Cs₂IrCl₂Br₄ [I4/mmm] / BLYP / magnetic moment 0.10 μB per atom
BaOsPtO₆ [P-31c] / r2SCAN meta-GGA / magnetic moment 0.22 μB per atom
perovskite ScVO₃ / SOGGA / magnetic moment 0.40 μB per atom
CaMnRuSi₂ [I-4m2], moments aligned in the same direction / HISS / magnetic moment 0.61 μB per atom
MnPd₂Ni [P4/mmm] / DFT-LDA (remark: not the ground state) / magnetic moment 1.11 μB per atom
GdCN2F [Cmcm], on the lattice of LaCN2F / HSE06 hybrid DFT / magnetic moment 1.40 μB per atom
MgY₂Ni₉ [R3m] / HSE06 hybrid DFT / magnetic moment 0.27 μB per atom
CoPt₃ [P4/nmm], at the lattice parameters of CoMn₃ / HISS / magnetic moment 0.69 μB per atom; vs measured: unstrained Co0.25Pt0.75 (Pm-3m): saturation moment per atom = 0.7 μB
FeCo₂Ni₉ [P4/mmm], at p = 2 GPa / HSE06 hybrid DFT (remark: doubtful: the cells may be in different spin or electronic states, so their differences needn't come from the stated change) / magnetic moment 1.17 μB per atom
C₁₀H₂₂MnN₄O₁₆P₄ [P-1], at p = 5 GPa / SOGGA / magnetic moment 0.09 μB per atom
Co₃Pt₂PdNi₆ [Pmm2] / DFT (PBEsol) / magnetic moment 0.86 μB per atom
RbMgCrCl₆ [P312], at the lattice parameters of RbMgCrBr₆ / SCAN / magnetic moment 0.33 μB per atom
Sc₃Cu₄ [I4/mmm] / HSE06 hybrid DFT / magnetic moment 0.14 μB per atom
Co₄PdCu [P-6], uniaxial [11-20] strain of -0.8% / DFT (PBEsol) / magnetic moment 1.19 μB per atom
YTiF₆ [Fm-3m], -0.5% (110) biaxial strain / HSE06 hybrid DFT / magnetic moment 0.12 μB per atom
CoFe2Se4 [C2/m] / optB88-vdW / magnetic moment 0.30 μB per atom
ReV₂S₂Se₄ [P3m1] / rev-vdW-DF2 / magnetic moment 0.22 μB per atom
Fe₆InSb [P4/mmm] / DFT-LDA / magnetic moment 1.57 μB per atom
Fe₃Co₃Ni₄ [P3m1] / HSE12s / magnetic moment 1.96 μB per atom; vs measured: Fe3Co3Ni4 (alloy, Fm-3m): saturation moment per atom = 1.459 μB (saturation magnetisation from 60-300 K extrapolated to 0 K)
CrPt₄ [P-1], -3.6% (100) biaxial strain / r2SCAN meta-GGA / magnetic moment 0.00 μB per atom
FeNb₂S₆ [Cm], ordered Cm structure with 56% unlike-atom pairs / DFT (PBEsol) / magnetic moment 0.06 μB per atom
Ba₃NbFe₂S₉ [P-3m1] / HSE06 hybrid DFT / magnetic moment 0.69 μB per atom
U₃O₈ [Cmmm] / DFT (PBEsol) / magnetic moment 0.18 μB per atom
ReHfSe₄ [Cmmm] / r2SCAN+rVV10 / magnetic moment 0.30 μB per atom